## Ti2MoSiGe5 [C2]
r2SCAN results
mean distance from the Mo site to its 10 nearest neighbours: 2.737 Å

## A15 Nb3Ge, (111) in-plane biaxial strain of -1%
MS2 results
computed band gap: 0.00 eV
experiment: unstrained Nb3Ge (A15, Pm-3n): band gap = 0 eV (a metal, no gap)

## trigonal Nb2C [P-3m1, #164]
PET-MAD-S 1.6 (machine-learned potential) results
formation energy: -0.61 eV per atom
experiment: Nb2C (phase not stated): formation enthalpy = -190 kJ/mol (298 K)

## rhombohedral AlRu4Nb2Ti [R-3m, #166]
PBEsol results
elastic constant C33: 388.1 GPa
elastic constant C44: 118.8 GPa
Poisson's ratio (Hill average): 0.300
longitudinal speed of sound in a polycrystal: 6.496 km/s
transverse speed of sound in a polycrystal: 3.470 km/s
elastic Debye temperature: 472.4 K

## BaNiO2 [P3121], spins up-up-down
HSE06 results
largest spin moment on one atom: 1.643 μB

## trigonal In5AlSb6 [P31m, #157]
HSE06 results
computed smallest direct gap: 0.581 eV

## KCoGaF6 [P312]
r2SCAN results
largest spin moment on one atom: 2.746 μB

## wurtzite InP [P63mc], -2.4% biaxial strain in the (10-10) plane
r2SCAN results
volume: 25.0 Å³ per atom
experiment: unstrained InP (F-43m): volume = 25.03 Å³/atom (diffraction)